First-principles data

When Cl replacing F (5-fold site) in K2ZrF6 (potassium hexafluorozirconate) (space group C2/c, no. 15) (1 in 24) is calculated with revM06, the calculated widest gap near the Fermi level is 8.514 eV and the calculated gap between filled and empty levels is 8.514 eV.

When Ni replacing Li (site 2 of 2) in hexagonal lithium peroxide (1 in 16) is calculated with HISS (remark: doubtful), the calculated widest gap near the Fermi level is 2.914 eV. In the lab, undoped LiO (P63/mmc) shows an optical gap of 3.0 eV (powder, 295 K, UV/Vis diffuse reflectance).

We ran mTASK on neutral antisite As on the Al sublattice (site 1 of 3) in GaAl5As6 (space group P-4m2, no. 115) (48-atom cell) and found that its calculated widest gap near the Fermi level is 0.671 eV and its calculated gap between filled and empty levels is 0.398 eV.

When a neutral Br vacancy in ZrBr2I2 (space group P-1, no. 2) (30-atom cell) is calculated with PBE0 (remark: doubtful), the calculated widest gap near the Fermi level is 2.147 eV.

When vanadium replacing Ge in Ag2In2GeSe6 (space group Cc, no. 9) (1 in 4) is calculated with DFT-r2SCAN, the calculated widest gap near the Fermi level is 0.500 eV and the calculated gap between filled and empty levels is 0.500 eV. Experiment gives undoped Ag2In2GeSe6 (Cc) an optical gap of 1.55 eV (single crystal, 300 K, at fixed absorption level 300 cm-1, optical transmission).

We ran DFT-HSE06 on RbTlBr3 (space group R-3, no. 148) and found that its calculated widest gap near the Fermi level is 1.794 eV and its calculated gap between filled and empty levels is 1.793 eV.

When Cu replacing Co (site 1 of 2) in kotoite-type Co3B2O6 (1 in 12) is calculated with DFT-HSE06 (remark: not the ground state), the calculated widest gap near the Fermi level is 2.860 eV, the calculated gap between filled and empty levels is 2.860 eV, the net spin moment of the cell is 34 μB and the largest spin moment on one atom is 2.717 μB.

We ran vdW-DF-cx on S replacing O (site 3 of 3) in Ta3O7F (space group Cmmm, no. 65) (14.3% S) and found that its calculated widest gap near the Fermi level is 1.639 eV and its calculated gap between filled and empty levels is 1.639 eV.

When neutral antisite Br on the In sublattice (site 2 of 2) in CaIn2PbBr6 (space group R3, no. 146) (30-atom cell) is calculated with DFT-r2SCAN, the calculated widest gap near the Fermi level is 1.764 eV and the calculated gap between filled and empty levels is 1.191 eV.

When a neutral S vacancy (site 6 of 8) in ordered Cd0.75Zn0.25S (space group Pm, no. 6) (32-atom cell) is calculated with DFT-r2SCAN, the calculated widest gap near the Fermi level is 1.817 eV and the calculated gap between filled and empty levels is 1.817 eV.

When O replacing F (next to 8 F, 1 La, 1 Na and 2 Sr) in NaSrLaF6 (space group P3, no. 143) (5.56% O) is calculated with DFT-PBEsol, the calculated widest gap near the Fermi level is 4.560 eV and the calculated gap between filled and empty levels is 0.753 eV.

We ran DFT-PBEsol on O substituting for N (site 2 of 8) in Mg3ZnSi4N8 (space group P1) (12.5% O) and found that its calculated widest gap near the Fermi level is 2.435 eV and its calculated gap between filled and empty levels is 0.000 eV.

When a neutral Ti-on-Hf antisite (site 1 of 2) in Hf2TiSnS8 (space group P3m1) (36-atom cell) is calculated with M08-HX, the calculated widest gap near the Fermi level is 3.886 eV and the calculated gap between filled and empty levels is 3.886 eV.

When braggite (PdPt3S4) is calculated with r2SCAN+SOC, the calculated widest gap near the Fermi level is 0.372 eV and the calculated gap between filled and empty levels is 0.372 eV.

When Ni replacing Cu in spinel GeCu2O4 (1 in 8) is calculated with DFT-HSE06 (remark: not the ground state), the calculated widest gap near the Fermi level is 2.998 eV, the calculated gap between filled and empty levels is 2.998 eV, the net spin moment of the cell is 9 μB and the largest spin moment on one atom is 1.738 μB.

When Cr replacing Zn in wurtzite zinc sulfide (space group P6_3mc, no. 186) (1 in 18) is calculated with DFT-HSE06, the calculated widest gap near the Fermi level is 1.099 eV, the calculated gap between filled and empty levels is 1.093 eV, the net spin moment of the cell is 4 μB and the largest spin moment on one atom is 3.604 μB. In experiments on undoped ZnS (2H, P63mc), the band gap is 3.91 eV (2 K, gap at Gamma).

When Sr2LuNbO6 (space group P2_1/c, no. 14) is calculated with DD-RSH-CAM, the calculated widest gap near the Fermi level is 6.227 eV and the calculated gap between filled and empty levels is 6.227 eV.

When TlSn2Br5 (space group Fmmm, no. 69) is calculated with vdW-DF3-opt1, the calculated widest gap near the Fermi level is 2.276 eV and the calculated gap between filled and empty levels is 2.276 eV.

We ran DD-RSH-CAM on a neutral Si vacancy (site 2 of 2) in ordered Ge0.5Si0.5O2 (space group Pmmm, no. 47) (48-atom cell) and found that its calculated widest gap near the Fermi level is 2.900 eV, its calculated gap between filled and empty levels is 1.687 eV, its net spin moment of the cell is 4 μB and its largest spin moment on one atom is 0.788 μB.

When Zn replacing Ga (site 1 of 2) in Ga2B3N5 (space group Cm, no. 8) (1 in 6) is calculated with CAM-B3LYP, the calculated widest gap near the Fermi level is 4.971 eV and the calculated gap between filled and empty levels is 0.000 eV.

When Se replacing S (site 2 of 2) in orthorhombic silver gallium sulfide (1 in 16) is calculated with DFT-HSE06, the calculated widest gap near the Fermi level is 2.306 eV and the calculated gap between filled and empty levels is 2.306 eV. Measurements on AgGaS2 (Pna21) find a band gap of 2.7 eV (nanostructure, 295 K, optical absorption).

When neutral antisite Te on the Se sublattice (site 1 of 5) in InGa7Te3Se5 (space group P3m1, no. 156) (48-atom cell) is calculated with HSE06+D3(BJ), the calculated widest gap near the Fermi level is 1.023 eV and the calculated gap between filled and empty levels is 1.023 eV.

When CaAl2SiO6 (space group Cc, no. 9) is calculated with DFT-HSE06, the calculated widest gap near the Fermi level is 6.643 eV and the calculated gap between filled and empty levels is 6.643 eV.

When neutral antisite La on the Tl sublattice (site 1 of 2) in RbLaTl2I6 (space group R3, no. 146) (30-atom cell) is calculated with DFT-HSE06, the calculated widest gap near the Fermi level is 2.615 eV, the calculated gap between filled and empty levels is 0.817 eV, the net spin moment of the cell is 2 μB and the largest spin moment on one atom is 0.503 μB.